Computed values

Calculations on Cr2GaC (No. 194) with AM05 yield a net spin moment of 0.00 Bohr magnetons per atom. Calculations on BeAl6O10 (No. 14) with SCAN yield an a of 8.903 angstrom, a lattice parameter b of 13.788 angstrom, a lattice parameter c of 9.532 angstrom and a β of 90.03 deg. Calculations on Ni31Si12 (No. 150) with AM05 yield a net spin moment of 0.00 Bohr magnetons per atom. Calculations on delta′-LiAl3 (No. 221) with vdW-DF3-opt2 yield a c33 of 134 GPa, a c44 of 37.9 GPa and a c66 of 37.9 GPa. Calculations on pyrite-type ZnS2 (r²SCAN-relaxed geometry) with HSE06 hybrid DFT yield a theoretical energy band gap of 2.51 eV. When it is measured, the band gap is 2.7 eV. With vdW-DF-cx, we obtain for SbSeI (No. 62) an a of 8.621 angstrom, a lattice parameter b of 4.108 angstrom and a lattice parameter c of 10.426 angstrom. Measurements on SbSeI (Pnma) find a = 8.708, b = 4.131, c = 10.422 Å (on the paper's own axes). With an optimally tuned hybrid with spin-orbit coupling, we obtain for SnP2S6 (R3) (on the r2SCAN+rVV10 structure) a theoretical smallest valence-to-conduction band separation at the same k-point of 2.72 eV. With HSE06 hybrid DFT, we obtain for Cs2AgBiBr6 double perovskite an a of 11.409 angstrom. In the lab, it shows a = 11.278 Å (cubic double perovskite, 300 K, neutron powder diffraction). Calculations on B1 AgF with r2SCANh yield an a of 4.921 angstrom. Measurements on it find a = 4.92 Å (rocksalt, 298 K). Calculations on CdI2-type CoBr2 with B3LYP (remark: it relaxed far from the starting structure) yield a theoretical smallest valence-to-conduction band separation at the same k-point of 3.99 eV. Experimentally, CoBr2 (P-3m1) has a band gap of 3.0 eV (film, 1 layer, scanning tunnelling spectroscopy). With rVV10, we obtain for V5Ge3 (No. 140) a net spin moment of 0.00 Bohr magnetons per atom. Calculations on Fe2B2O5 (No. 2) with vdW-DF2 yield an a of 3.421 angstrom, a lattice parameter b of 6.163 angstrom, a lattice parameter c of 9.539 angstrom, an angle between the b and c axes of 103.37 deg, a β of 91.89 deg and a lattice angle γ of 92.02 deg. Experimentally, it has a = 3.231, b = 6.157, c = 9.355 Å (single crystal, single-crystal diffraction, on the paper's own axes). Calculations on CsTmCdTe3 (No. 63) with r2SCAN+D3 yield an a of 4.456 angstrom, a lattice parameter b of 16.802 angstrom and a lattice parameter c of 11.694 angstrom. When it is measured, a = 4.457, b = 16.824, c = 11.696 Å (293 K, diffraction, on the paper's own axes). Calculations on monoclinic PbCrO4 with r2SCAN meta-GGA yield an a of 6.805 angstrom, a lattice parameter b of 7.437 angstrom, a lattice parameter c of 8.741 angstrom and a β of 127.18 deg. In the lab, it shows b = 7.438 Å (single crystal, single-crystal X-ray diffraction, on the paper's own axes). Calculations on Heusler Mn2VAl (Fm-3m) with r2SCAN+D4 yield an a of 6.033 angstrom. As measured, it has a = 5.875 Å (L21). Calculations on Cs2ZnGe3Te8 (No. 19) with r2SCAN, corrected for spin-orbit coupling yield a ΔHf of -0.50 eV atom⁻¹.